Calculated properties

rocksalt SeSn / revTPSS / average volume per atom: 26.9 Å^3/atom [observed: volume = 27.27 Å³/atom (diffraction)]
Sb2Zn3 (#224) / SevenNet-0 (machine-learned potential) / average volume per atom: 26.0 Å^3/atom
cubic O3SrTi / DFT-PBEsol / average volume per atom: 11.8 Å^3/atom [observed: volume = 11.85 Å³/atom (diffraction)]
KLiMnS2 (#119) / PET-OMat-S (machine-learned potential) (remark: not the ground state) / average volume per atom: 22.0 Å^3/atom
wurtzite Si0.5Ge0.5 (#186), +3% biaxial strain parallel to (0001) / rSCAN / average volume per atom: 22.5 Å^3/atom
AgIn (#187), uniaxial [11-20] strain of +1.5% / DFT-r2SCAN / average volume per atom: 20.7 Å^3/atom
alpha-Al2O3, -3.6% biaxial strain parallel to (0001) / rigid-ion Morse (force field) / average volume per atom: 7.9 Å^3/atom [observed: unstrained Al2O3 (R-3c): volume = 8.47 Å³/atom (300 K, diffraction)]
SrPbNb2O6 (P4/mmm) / vdW-DF-cx / average volume per atom: 13.2 Å^3/atom
ordered Sn0.25Si0.75C (#156), +3% biaxial strain parallel to (0001) / PET-OMAD-S (machine-learned potential) / average volume per atom: 12.3 Å^3/atom
KB2C6 (Amm2) / SevenNet-0 (machine-learned potential) / average volume per atom: 14.1 Å^3/atom
CsI (Fm-3m), +2% biaxial strain in the (111) plane / DFT-PBE / average volume per atom: 61.7 Å^3/atom [observed: unstrained CsI (Pm-3m): volume = 47.62 Å³/atom (diffraction)]
beta-GaInO3 / DFT-PBEsol / average volume per atom: 12.4 Å^3/atom [observed: GaInO3 (P63/mmc): volume = 11.42 Å³/atom (diffraction)]
LiSrLaZr3O9 (P3m1) / SevenNet-0 (machine-learned potential) / average volume per atom: 14.8 Å^3/atom
As2BaMnNb (#119) / SevenNet-0 (machine-learned potential) / average volume per atom: 22.9 Å^3/atom
ordered Sn0.5Si0.5O2 (#31), +1.2% biaxial strain parallel to (001) / DFT-PBE / average volume per atom: 10.4 Å^3/atom
MgSb2 (#38) / PET-OMat-S (machine-learned potential) / average volume per atom: 27.2 Å^3/atom
HfO6Sr2Ti (#123), at 3 GPa / MACE-MPA-0 (machine-learned potential) / average volume per atom: 13.0 Å^3/atom
AlIn5N6 (#156), -1.5% biaxial strain parallel to (0001) / GFN1-xTB (tight binding) / average volume per atom: 16.3 Å^3/atom
As4Si3 (#159) / PET-OMat-S (machine-learned potential) / average volume per atom: 23.6 Å^3/atom
HfN3NbZr (#107), +1.6% biaxial strain parallel to (001) / SevenNet-l3i5 (machine-learned potential) / average volume per atom: 11.9 Å^3/atom
Al2CN3Nb2 (#65) / PET-MAD-S 1.6 (machine-learned potential) / average volume per atom: 9.9 Å^3/atom
Ga3AlN3Sb (P3m1), +1% biaxial strain in the (0001) plane / rev-vdW-DF2 / average volume per atom: 15.4 Å^3/atom
O6RuSr2Ti (#123) / DFT-PBE / average volume per atom: 12.2 Å^3/atom
CSi (#166) / GFN1-xTB (tight binding) / average volume per atom: 11.7 Å^3/atom [observed: CSi (24-layer polytype, R3m): volume = 10.37 Å³/atom (diffraction)]